Crystal; Symmetry; System; Functional; Remark; Result; experiment
RuV5; Cmmm; -; DFT (PBEsol); -; V/N 12.9 Å³ per atom; -
NaLiZnPbSe4; Pc; -; PET-OMat-S (machine-learned potential); -; bulk modulus B0 27 GPa; -
ordered Hf0.5Zr1.5Pd; P4mm; at a pressure of 2 GPa; WC; -; V/N 19.1 Å³ per atom; -
rock-salt YS; Fm-3m; -; PET-OMAD-S (machine-learned potential); -; "Poisson's ratio from the Hill-averaged bulk and shear moduli 0.315; polycrystalline longitudinal sound velocity 5.518 km s⁻¹; polycrystalline shear wave velocity 2.870 km s⁻¹; θD from the mean sound velocity 350.5 K"; Poisson's ratio = 0.284 (single crystal, isotropic average of ultrasonic single-crystal elastic constants), longitudinal speed of sound = 5794 m/s, or 5.794 km/s (NaCl type, polycrystal), transverse speed of sound = 3.181 km/s (single crystal, isotropic average of ultrasonic single-crystal elastic constants), Debye temperature = 370 K (from elastic constants, calculated from measured sound velocities, sound velocity)
SiTe2; I-42d; [001] axis strained by +1.6%, remaining dimensions unchanged; DFT (PBEsol); -; computed E_gap 0.81 eV; -
ZnPt4La; P-6m2; -; PET-MAD-S 1.6 (machine-learned potential); -; "GH 53.67 GPa; VRH-averaged elastic modulus E 145.3 GPa; C11 243.3 GPa; C12 120.6 GPa; C13 114.9 GPa; C33 312.8 GPa"; -
PtRh3Ir2Ti2; Fmmm; -; BLYP; doubtful: it includes the strain energy of another functional's geometry; enthalpy of formation -0.66 eV per atom; -
In2S2Se; Imm2; -; DFT (r2SCAN); -; V/N 27.8 Å³ per atom; -